DFT results

PET-MAD-S 1.6 (machine-learned potential) gives Pb₇S₂SeTe₄ (No. 160) a volume of 32 Å³/atom. vdW-DF gives CdHg₂Zn₂S₅ (No. 160) a volume of 26 Å³/atom. r²SCAN predicts that TaNb₂IrNi₂ (No. 139) has a volume of 15 Å³/atom. PBEsol predicts that MgBiSe₂Br (No. 12) has a volume of 26 Å³/atom. r²SCAN gives MgCd2HgTe4 (Pm) (at 6 GPa) a volume of 30 Å³/atom. PBEsol predicts that CaAuAs (P-62m) has a volume of 20 Å³/atom. MS-B86bl gives Y₃ScC₂ (No. 166) a volume of 22 Å³/atom. HISS+SOC gives BeCu₂SnTe₄ (No. 82) a volume of 27 Å³/atom. HSE06 predicts that In₃SbS₂ (No. 71) (at 0.5 GPa) has a volume of 24 Å³/atom. Stillinger-Weber (force field) predicts that Cd₄ZnSeTe₄ (No. 160) has a volume of 31 Å³/atom. MACE-MPA-0 (machine-learned potential) predicts that CdHg₄Se₄Te (No. 119) has a volume of 32 Å³/atom. EAM (force field) predicts that Ti₃Mo (No. 71) has a volume of 17 Å³/atom. HSE03 predicts that Ta₃AlC (No. 63) has a volume of 15 Å³/atom. r²SCAN+SOC predicts that Pb2CuS3 (Immm) has a volume of 23 Å³/atom. PBEsol predicts that Nb5Ga (P2/m) (+0.75% uniaxial strain along [100]) (remark: doubtful: it relaxed to a cell whose proportions differ from the given one's by over 8%) has a volume of 17 Å³/atom. r²SCAN+SOC predicts that Ca₂CuAl₇ (No. 99) has a volume of 20 Å³/atom. optB86b-vdW gives IrRhPt₁₀ (No. 139) (at 4.5 GPa) a volume of 15 Å³/atom. r²SCAN+SOC gives Ti3Ir2ZnGa2Al (Amm2) a volume of 15 Å³/atom. HSE12 gives Ag₂CuPS₄ (No. 82) a volume of 20 Å³/atom. HSE06 predicts that Sr₂AlAsO₆ (No. 225) has a volume of 11 Å³/atom. r²SCAN-L predicts that Mg3HgO4 (P-6m2) has a volume of 13 Å³/atom. r²SCAN gives AgLiCdO₂ (No. 12) a volume of 13 Å³/atom. r²SCAN gives Ga₄AlSb₄As (No. 44) a volume of 28 Å³/atom. Measurements on unstrained BaSi2 (Pnma) find a volume of 29.03 Å³/atom (diffraction). r²SCAN gives orthorhombic BaSi₂ (+0.8% biaxial strain in the (010) plane) a volume of 30 Å³/atom. PBEsol gives Rb₂NaIrO₆ (No. 225) a volume of 15 Å³/atom. r²SCAN predicts that K2GaBC2 (C2/m) has a volume of 15 Å³/atom. HSE06 gives TiZr₂N (No. 71) a volume of 17 Å³/atom. r²SCAN predicts that In₂Ga₂PAs₃ (No. 156) (at 6 GPa) has a volume of 23 Å³/atom. HSE06 predicts that Li₃SbSe₂S₂ (No. 42) has a volume of 23 Å³/atom. r²SCAN predicts that FeCoTe2 (P-3m1) has a volume of 17 Å³/atom. SCAN+rVV10 predicts that SrMg₆Y (No. 123) has a volume of 27 Å³/atom. r²SCAN predicts that VP₄ (No. 15) has a volume of 16 Å³/atom.